Simulation summary

We ran PET-OMat-S+D3(BJ) (machine-learned potential) on ordered GaTe₀.₅Se₀.₅ [P3m1] and found that its volume is 27.0 A^3/atom.
We ran PBEsol+D3(BJ) on Na3Li5O4 [P-43m] and found that its volume is 10.2 A^3/atom.
We ran GGA-PBE on LiY3S3Te2 [P-62m] and found that its volume is 38.9 A^3/atom.
When Ga₃SbS₄ [I4/mmm] is calculated with MACE-MPA-0 (machine-learned potential), the volume is 21.1 A^3/atom.
We ran PET-OMAD-S (machine-learned potential) on luzonite-type In₀.₂₅Ga₀.₇₅P [P4̄3m] and found that its volume is 21.4 A^3/atom.
When ordered In₀.₇₅Al₀.₁₂₅Ga₀.₁₂₅N [Cm] is calculated with PET-OMat-S (machine-learned potential), the volume is 12.1 A^3/atom.
We ran PET-OMat-S (machine-learned potential) on In₃YN₄ [P2₁/m] and found that its volume is 13.5 A^3/atom.
When PdTe2 [P-3m1] is calculated with PET-MAD-S 1.6 (machine-learned potential), the volume is 25.3 A^3/atom. In experiments on it, the volume is 23.90 Å³/atom (113 K, diffraction).
When palladium diantimonide [Pa3̄] is calculated with GGA-PBEsol, the volume is 22.6 A^3/atom. In experiments on PdSb2 (Pa-3), the volume is 22.45 Å³/atom (diffraction).
When KInSe₂ [I4̄2d] is calculated with GGA-PBEsol, the volume is 32.5 A^3/atom. Experiment gives KInSe2 (C2/c) a volume of 31.17 Å³/atom (diffraction).
We ran GGA-PBE on α-quartz SiO2 [P3121] and found that its volume is 13.1 A^3/atom. Measurements on SiO2 (P3121) find a volume of 13.03 Å³/atom (diffraction).
When ordered In₀.₅Ga₀.₂₅Al₀.₂₅As [Pmm2] is calculated with r2SCAN+D4, the volume is 25.2 A^3/atom.
When BiSb [P2/c] is calculated with PET-MAD-S 1.6 (machine-learned potential), the volume is 34.3 A^3/atom.
When In3GaAl2N6 [Cm] is calculated with AM05, the volume is 13.2 A^3/atom.
When Mn₂Fe₄CoNi [P4mm] is calculated with SevenNet-l3i5 (machine-learned potential) (remark: doubtful: it relaxed to a cell whose proportions differ from the given one's by over 8%), the volume is 11.2 A^3/atom.
We ran GGA-PBE on W2MoSi3Ge3 [C2] and found that its volume is 14.5 A^3/atom.